{"compound": "spodumene (AlLiO₆Si₂)", "measured": "formation enthalpy -3046 kJ/mol (α-spodumene, 298 K)", "method": "vdW-DF2", "formation energy [eV/atom]": -3.00}
{"compound": "Ag4V2O7", "space_group": "Pbca", "method": "r²SCAN+D3", "formation energy [eV/atom]": -1.46}
{"compound": "AgIn₃K₂Se₆", "space_group": "C2/c, no. 15", "method": "HSE06+D3", "formation energy [eV/atom]": -0.88}
{"compound": "B₈Cd₁₂Ge₁₇O₅₈", "space_group": "P4̄, no. 81", "method": "optB88-vdW", "formation energy [eV/atom]": -1.86}
{"compound": "CsCl-type AuTm", "space_group": "Pm3̄m, no. 221", "method": "vdW-DF3-opt2", "formation energy [eV/atom]": -0.94}
{"compound": "theta-Al₂Cu", "space_group": "I4/mcm, no. 140", "measured": "formation enthalpy -9.75 kcal/mol, or -0.141 eV/atom (298 K)", "method": "revPBE", "formation energy [eV/atom]": -0.16}
{"compound": "CdI2-type GeI₂", "space_group": "P3̄m1, no. 164", "measured": "formation enthalpy -88.002 kJ/mol (298 K)", "method": "LDA", "formation energy [eV/atom]": -0.32}
{"compound": "β-K3AlF6", "space_group": "I4/m", "measured": "K3AlF6 (I41/a): formation enthalpy -3326.3 kJ/mol (298 K)", "method": "MACE-MPA-0 (a learned potential that was trained on PBE), at its own relaxed structure and not DFT's", "formation energy [eV/atom]": -3.16}
{"compound": "Sr2Bi2O5", "space_group": "Pnma", "method": "revPBE+D3", "formation energy [eV/atom]": -1.98}
{"compound": "cubic Laves phase Fe₂Zr", "measured": "formation enthalpy -75 kJ/mol (give or take 0.021, at 298 K, from a review of thermodynamic studies)", "method": "HSE06+D3", "formation energy [eV/atom]": -0.15}
{"compound": "DyVO4", "space_group": "I41/amd", "method": "PBEsol", "formation energy [eV/atom]": -3.11}
{"compound": "type-II clathrate Na₃Si₁₇", "method": "r²SCAN0", "formation energy [eV/atom]": 0.04}
{"compound": "PrB6", "space_group": "Pm-3m", "method": "r2SCAN", "formation energy [eV/atom]": -0.56}
{"compound": "perite BiClO₂Pb", "method": "PBE", "formation energy [eV/atom]": -1.27}
{"compound": "N₈Si₅Sr₂", "space_group": "Pmn2₁, no. 31", "method": "revPBE+D3", "formation energy [eV/atom]": -1.27}
{"compound": "rutile O₂Ti", "space_group": "P4₂/mnm, no. 136", "measured": "formation enthalpy -945 kJ/mol (rutile, 298 K)", "method": "PBE+D3", "formation energy [eV/atom]": -3.05}